DFT results

With MS2, we obtain for the (110) CaMgGa₂ surface [Fm3̄m] (4.9-Å-thick slab) a calculated band-gap energy of 0.00 eV.

Calculations on the (100) BaAgCuSb₂ surface [P4/nmm] (9.4-Å-thick slab) with r2SCAN yield an average nearest-neighbor distance of 2.837 angstrom, a vertical distance between the film's topmost and bottommost nuclei of 7.468 angstrom and a minimum atomic pair distance r_min of 2.608 angstrom.

Calculations on Bi on the W site (BiW) in ordered W₀.₂₅Mo₀.₇₅Se₁.₇₅Te₀.₂₅ [P3m1] (1 of 4 replaced) with r²SCAN+D3(BJ) (remark: doubtful: the moment doesn't fit the electron count, so bands are partly filled on this k-mesh) yield a total spin magnetic moment of the cell of 0.778 μB and a maximum site-projected spin moment of 0.165 μB.

With rev-vdW-DF2, we obtain for MgRh4Ge6 [I-42m] (remark: doubtful: it includes the strain energy of another functional's geometry) a formation energy of -0.45 eV per atom.

Calculations on Si on the Zn site (SiZn) in monoclinic ZnMoO₄ (1 of 4 replaced) with BEEF-vdW (remark: doubtful: the run may have ended in a false, metastable or unconverged electronic or spin state) yield a total spin magnetic moment of the cell of 0.000 μB.

Calculations on a neutral Pt vacancy (site 1 of 2) in Ca8Pt5Au [I-4] (28-atom cell) with r²SCAN+SOC yield a N(E) within ~0.4 eV of E_F of 0.432 states/eV per atom.

With r²SCAN+rVV10+SOC, we obtain for the (101̄0) YPt₂Sn surface [P6₃/mmc] (3.9-Å-thick slab) a N(E) within ~0.2 eV of E_F of 0.652 states/eV per atom.

With MGGAC, we obtain for Zn on the Al site (ZnAl) in orthorhombic AgAlO₂ (1 of 8 replaced) a calculated largest spacing between adjacent energy levels near the Fermi level of 1.131 eV and a calculated E_LUMO − E_HOMO of 0.000 eV. Experiment gives undoped AgAlO2 (orthorhombic β, Pna21) a band gap of 2.95 eV.

Calculations on Hf₄TiN₄ [I4/m] with PET-MAD-S 1.6 (machine-learned potential) yield a G_Hill of 139.3 GPa, a polycrystalline Young's modulus (Hill) of 342.7 GPa, a C11 of 404.0 GPa, a C12 of 132.6 GPa, a C13 of 81.29 GPa and a C33 of 508.8 GPa.

Calculations on Zn on the Cu site (ZnCu) (site 2 of 3) in Pd₄AuCu₃ [P4/mmm] (1 of 12 replaced) with optB88-vdW yield a N(E) within ~0.4 eV of E_F of 0.751 states/eV per atom.

Calculations on In on the Au site (InAu) in AuCu₂Zn [I4/mmm] (1 of 8 replaced) with HSE06 yield a N(E) within ~0.4 eV of E_F of 0.246 states/eV per atom.

Calculations on the (101) cristobalite-type GeO₂ surface [P4₁2₁2] (4.1-Å-thick slab) with r2SCAN yield a conduction band minimum below the vacuum level of 4.38 eV.

With PET-OMat-S (machine-learned potential), we obtain for ZnPb₂SnSe₂S₂ [P2₁/m] a volume of 28.0 Å³ per atom.

Calculations on a neutral vacant Si site (VSi) (site 3 of 5) in Si₄C [Imm2] (30-site supercell) with OFR2 yield a N(E) within ~0.4 eV of E_F of 0.079 states/eV per atom.

With MACE-MPA-0 (machine-learned potential), we obtain for Sn substituting for Ga (site 2 of 3) in InGa3Sb4 [Pm] (1 in 12) a substitution energy of 0.43 eV.

Calculations on Ca on the Y site (CaY) in LaY₂Ir₇Cu₂ [C2/m] (1 of 6 replaced) with r2SCAN yield a substitution energy of 1.10 eV.

With PBEsol, we obtain for Cd substituting for Tl in KTl2TaSe4 [I-42m] (12.5% Cd) (remark: doubtful) a total spin magnetic moment of the cell of 0.998 μB and a maximum site-projected spin moment of 0.177 μB.

Calculations on a thin film exposing the (001) face of ScAs (around 14 Å in thickness) with PBEsol yield a work function Φ of 4.36 eV.

Calculations on the (100) Ir₅Pt surface [Cmmm] (5.8-Å-thick slab) with vdW-DF-cx yield a N(E) within ~0.2 eV of E_F of 1.373 states/eV per atom.

Calculations on Ru on the Ir site (RuIr) in TiIrPdCu [F4̄3m] (1 of 8 replaced) with HSEsol yield a N(E) within ~0.4 eV of E_F of 0.196 states/eV per atom.

With r2SCAN, we obtain for the (010) LiFeAl₂O₆ surface [C2/m] (12.6-Å-thick slab) (remark: not the ground state) a conduction band minimum below the vacuum level of 5.43 eV.

Calculations on Zn on the Ge site (ZnGe) (9-fold site) in LaNi₆Ge₄ [P6̄m2] (1 of 12 replaced) with SOGGA yield a substitution energy of 1.18 eV.

With vdW-DF2, we obtain for TiS [P63/mmc] a volume of 16.3 Å³ per atom. Measurements on TiS (P63/mmc) find a volume of 15.18 Å³/atom (diffraction).

Calculations on a neutral vacant Hf site (VHf) in Hf₂TiNi₄Ge₄ [Immm] (33-site supercell) with HSE12 yield a N(E) within ~0.4 eV of E_F of 0.313 states/eV per atom.